crystal & symmetry & system & functional & remark & highest zone-center phonon frequency [cm⁻¹] & experiment \\
\hline
NbHf & P2$_{1}$/m, no. 11 & - & DFT (PBEsol) & without LO-TO splitting & 187 & - \\
V$_{5}$Si & Cmmm, no. 65 & under 1.5 GPa & r2SCAN meta-GGA & without LO-TO splitting & 401 & - \\
tetragonal scheelite VBiO$_{4}$ & I4$_{1}$/a, no. 88 & uniaxial strain ε = +2% along [001] & DFT (PBEsol) & without LO-TO splitting & 809 & unstrained VBiO4 (monoclinic, C2/c): highest zone-centre phonon 825 cm⁻¹ (powder, Raman spectroscopy) \\
Ga$_{2}$TeS & P$\bar{3}$m1, no. 164 & shear strain of +6.75% between the [1$\bar{1}$00] and [0001] directions & rVV10 & without LO-TO splitting & 287 & - \\
Sb$_{2}$S$_{2}$Te & R$\bar{3}$m, no. 166 & - & PET-OMAD-S+D3(BJ) (machine-learned potential) & without LO-TO splitting & 267 & - \\
Zn$_{3}$MgS$_{4}$ & R3m, no. 160 & - & PET-MAD-S 1.6 (machine-learned potential) & without LO-TO splitting & 393 & - \\
CsPOBrCl$_{3}$ & P1, no. 1 & - & DFT (PBEsol) & without LO-TO splitting & 1183 & - \\
Cs3Ag3Sb2 & R-3m & - & PET-OMAD-S (machine-learned potential) & without LO-TO splitting & 197 & - \\
CaMgZn2Al & I-4m2 & -1.5% biaxial strain in the (001) plane & DFT (PBEsol) & without LO-TO splitting & 285 & - \\
SrLaPt2P2 & P-3m1 & - & HSE06 hybrid DFT & without LO-TO splitting & 283 & - \\
PbLu$_{2}$Br$_{2}$ & R$\bar{3}$m, no. 166 & fixed Lu$_{2}$PbCl$_{2}$ cell & r²SCAN+D3(BJ) & without LO-TO splitting & 170 & - \\
delafossite CuGaO2 & R-3m & +0.5% biaxial strain in the (10-10) plane & DFT (PBEsol) & without LO-TO splitting & 695 & unstrained CuGaO2 (rhombohedral delafossite, R-3m): highest zone-centre phonon 729 cm⁻¹ (Raman spectroscopy) \\
AlNaAsH & P6$_{3}$mc, no. 186 & uniaxial strain ε = +1% along [11$\bar{2}$0] & r2SCAN meta-GGA & without LO-TO splitting & 1676 & - \\
Ca$_{3}$SeC$_{3}$ & P$\bar{6}$m2, no. 187 & -2.25% [0001] uniaxial strain, lateral dimensions fixed & SevenNet-l3i5 (machine-learned potential) & without LO-TO splitting & 1758 & - \\
AuCa$_{2}$P & Fm$\bar{3}$m, no. 225 & - & PET-MAD-S 1.6 (machine-learned potential) & without LO-TO splitting & 193 & - \\
zinc-blende CoN & - & under 9 GPa & HISS & without LO-TO splitting & 724 & - \\
InGaBAlP4 & Pm & - & r2SCAN meta-GGA & without LO-TO splitting & 623 & - \\
MgPbSn₂Te₄ & P2/m, monoclinic & - & DFT (PBEsol) & without LO-TO splitting & 166 & - \\
InAg$_{5}$O$_{4}$ & P2/m, no. 10 & - & DFT (PBEsol) & without LO-TO splitting & 456 & - \\
Bi$_{3}$Ga$_{2}$In & I$\bar{4}$m2, no. 119 & - & DFT (PBEsol) & without LO-TO splitting & 182 & - \\
MoCl6 & P-31m & - & HSE06+D3 & without LO-TO splitting & 400 & - \\
Pt$_{2}$B & P6$_{3}$/mmc, no. 194 & +2.25% equibiaxial strain in (0001), other strain components zero & PET-OMat-S (machine-learned potential) & without LO-TO splitting & 409 & - \\
GeS$_{2}$ & I$\bar{4}$2d, no. 122 & +2.4% equibiaxial strain in (110), other strain components zero & r2SCAN meta-GGA & without LO-TO splitting & 393 & - \\
Al$_{2}$ZnTi$_{3}$ & P4/mmm, no. 123 & - & MACE-MPA-0 (machine-learned potential) & without LO-TO splitting & 298 & - \\